DFT results

compound & symmetry & case & functional & result & lab value \\
\hline
(Cl3)(AsF6) & P2/c, No. 13 & - & r²SCAN+rVV10 & calculated direct band gap 2.50 eV & - \\
CsFe2O4 & Cm & - & r²SCAN+U & calculated direct band gap 0.53 eV & - \\
dilithium cyanamide (Li2CN2) & I4/mmm, No. 139 & - & r²SCAN+rVV10 & calculated direct band gap 3.93 eV & - \\
BeGa2O4 (beryllium gallium oxide) & Fd-3m, No. 227 & - & DFT-HSE06 & calculated direct band gap 5.92 eV & - \\
K2Te5 & C2/m & - & DFT-HSE06 & calculated direct band gap 0.83 eV & - \\
LaBe2H7 (lanthanum beryllium hydride) & P21/m, No. 11 & - & DFT-HSE06 & calculated direct band gap 3.45 eV & - \\
Li3Ba2TaN4 (lithium barium tantalum nitride) & C2/c, No. 15 & - & DFT-HSE06 & calculated direct band gap 3.54 eV & - \\
B1 potassium bromide & - & - & r²SCAN0 & calculated direct band gap 6.65 eV; theoretical density 2.75 g/cc; formation energy with respect to competing phases -315 meV/atom & band gap 7.6 eV, density 2.75 g/cm³ (rocksalt) \\
Rb2MgW2O8 & C2/m & - & DFT-r2SCAN & calculated direct band gap 5.54 eV & - \\
tetragonal calcium titanium trioxide & I4/mcm, No. 140 & - & DFT-HSE06 & calculated direct band gap 3.87 eV & CaTiO3 (orthorhombic perovskite, Pnma): smallest direct gap 3.5 eV (Gamma-Gamma, approximate) \\
zinc-blende boron monophosphide & F-43m, No. 216 & - & DFT-PBE & calculated direct band gap 3.39 eV & BP (F-43m): smallest direct gap 4.25 eV (film, photo- and electroreflectance) \\
GdTa3O9 & P321 & - & DFT-PBE & calculated direct band gap 2.66 eV & - \\
iron dibromide (FeBr2) & C2/m, No. 12 & - & r²SCAN+U+rVV10 & calculated direct band gap 2.70 eV & - \\
ordered In0.5Ga0.5S & I4/mcm, No. 140 & - & r²SCAN+rVV10 & calculated direct band gap 0.62 eV & - \\
Li2HgO2 & Amm2 & - & DFT-r2SCAN & calculated direct band gap 2.54 eV & - \\
CsPd2AuSe4 (cesium palladium gold selenide) & Cmmm, No. 65 & - & DFT-HSE06 & calculated direct band gap 1.31 eV & - \\
Tl2GaAlTe4 & I-42m & - & DFT-HSE06 & calculated direct band gap 1.06 eV & - \\
K3InBr4 (potassium indium bromide) & Pm-3m, No. 221 & - & DFT-HSE06 & calculated direct band gap 2.51 eV & - \\
Li2MgW2O8 & P-1 & - & DFT-r2SCAN & calculated direct band gap 4.22 eV & - \\
NaScO2 (sodium scandium oxide) & I41/amd, No. 141 & - & DFT-HSE06 & calculated direct band gap 5.36 eV; theoretical density 3.67 g/cc; formation energy with respect to competing phases 86 meV/atom & - \\
RbGd2CuSe4 (rubidium gadolinium copper selenide) & Cmcm, No. 63 & - & DFT-r2SCAN & calculated direct band gap 1.26 eV & - \\
K3As2Br9 & P-3m1 & - & DFT-HSE06 & calculated direct band gap 2.41 eV & - \\
MgBe2As2 (magnesium beryllium arsenide) & P-3m1, No. 164 & - & DFT-r2SCAN & calculated direct band gap 2.88 eV & - \\
Li2UF8 (lithium uranium fluoride) & P-1, No. 2 & no spin & r²SCAN+rVV10 & calculated direct band gap 3.19 eV & - \\